Calculated properties

[Stillinger-Weber (force field)] 9R-ZnS: volume = 19.7 Å³ per atom [expt.: ZnS (10-layer polytype, P63mc): volume = 19.76 Å³/atom (diffraction)]
[MACE-MPA-0 (machine-learned potential)] rhombohedral Ge3Si3N8 (#146), -0.75% uniaxial strain along [0001]: volume = 10.7 Å³ per atom
[PBEsol] 2H-SiC (P63mc), -0.75% biaxial strain in the (0001) plane (remark: without LO-TO splitting): highest zone-center phonon frequency = 835 cm⁻¹ [expt.: unstrained SiC (3-layer polytype, F-43m): highest zone-centre phonon = 795 cm⁻¹ (Raman)]
[HSE06] Sb2Se3, isolated sheet, +2% biaxial strain in its plane: calculated smallest direct gap = 1.275 eV
[PBE] orthorhombic Ni3Cu3Sn2 (#38), +2.4% biaxial strain in the (100) plane: lattice constant a = 4.219 Å, lattice constant b = 5.580 Å, lattice constant c = 9.584 Å, density = 8.894 g/cm³, mean distance to the nearest neighbour = 2.594 Å, shortest distance from Ni to its first shell of neighbours = 2.590 Å
[MACE-MPA-0 (machine-learned potential)] HgSiN2 (P3m1): formation energy = 0.14 eV per atom
[rigid-ion Morse (force field)] orthorhombic Sr2ZrSnO6 (#38): volume = 14.0 Å³ per atom
[PBE] CaCd2 (P6/mmm): volume = 26.6 Å³ per atom
[PBEsol] Ga2AlAs3 (P3m1), +3% biaxial strain in the (0001) plane (remark: without LO-TO splitting): highest zone-center phonon frequency = 354 cm⁻¹
[r2SCAN] monoclinic K2SnBr6, -1.5% biaxial strain in the (001) plane: longest distance from Sn to its first shell of neighbours = 2.630 Å, strain normal to the (001) plane = 1.683 %
[PBE] monoclinic ScMo2Cr (#10): transverse speed of sound in a polycrystal = 2.715 km/s, elastic Debye temperature = 362.5 K
[r2SCAN] trigonal GaAl2As3 (#156), +1.5% biaxial strain in the (0001) plane: volume = 23.4 Å³ per atom
[PBEsol] delta′-Ti2N, +3% biaxial strain in the (001) plane: volume = 12.8 Å³ per atom [expt.: unstrained Ti2N (I41/amd): volume = 12.58 Å³/atom (diffraction)]
[PBEsol] rhombohedral CsLaCl4 (#166), at 4.5 GPa: change in volume = -12.49 %
[HSE06@PBE] SnPtS4, sheet, +2% biaxial strain in its plane: ionization potential = 6.86 eV
[PBEsol] trigonal Ba2TiVS6 (#164), +1.5% uniaxial strain along [11-20], other dimensions held: energy relative to the unstrained cell = 1.088 meV/atom, uniaxial stress, positive in tension = 1.272 GPa
[r2SCAN] cubic NaBiNb2O6 (#225): formation energy = -2.30 eV per atom
[r2SCAN] orthorhombic SrCaMn4O8 (#71): largest spin moment on one atom = 3.570 μB
[SevenNet-l3i5 (machine-learned potential)] tetragonal ZrMoSe8 (#89): shear modulus (Hill average) = 17.13 GPa, Young's modulus (Hill average) = 43.70 GPa, elastic constant C11 = 58.46 GPa, elastic constant C12 = 22.10 GPa, elastic constant C13 = 13.94 GPa, elastic constant C33 = 75.45 GPa
[PBE] B2 CoFe: formation energy = -0.07 eV per atom
[PET-OMat-S (machine-learned potential)] Mg4STe3 (P-4m2): lowest optical phonon at the zone centre (negative if imaginary) = 44.58 cm⁻¹
[HSE06] wurtzite CdTe (P63mc): calculated band gap = 1.40 eV [expt.: CdTe (P63mc): band gap = 1.47 eV (film, UV-Vis absorption)]
[LDA] tetragonal Sc2MnAlO6 (#123): density = 4.756 g/cm³, mean distance to the nearest neighbour = 1.942 Å, lattice constant a = 3.594 Å, lattice constant c = 7.237 Å, mean distance from the Sc site to its 12 nearest neighbours = 2.547 Å
[r2SCAN] RuMoN2 (P-3m1): density of states within about 0.2 eV of the Fermi level = 0.795 states/eV per atom
[PBE] Ga3Al2PAs4 (R3m), +1% uniaxial strain along [0001]: calculated band gap = 0.78 eV
[PBE] rhombohedral MgZnGe2O6 (#146), +1.6% uniaxial strain along [0001], other dimensions held: calculated band gap = 2.89 eV
[MS2] monoclinic In2AlPAs2 (#8), at 4 GPa: mean electron effective mass = 0.09 electron masses
[LDA] trigonal SnGeSi4 (#156), -0.75% uniaxial strain along [1-100]: energy relative to the unstrained cell = 0.543 meV/atom, uniaxial stress, positive in tension = -1.057 GPa
[PBEsol] tetragonal Li4CaN2 (#141): mean electron effective mass = 0.30 electron masses
[PET-MAD-S 1.6 (machine-learned potential)] monoclinic Cd3ZnS2Se2 (#6), +1.5% uniaxial strain along [010]: volume = 25.6 Å³ per atom
[rigid-ion Morse (force field)] rhombohedral NiO (#166), +2% biaxial strain in the (0001) plane: volume = 9.4 Å³ per atom [expt.: unstrained NiO (Fm-3m): volume = 9.11 Å³/atom (diffraction)]
[revPBE] ZrMoH (Amm2): volume = 13.6 Å³ per atom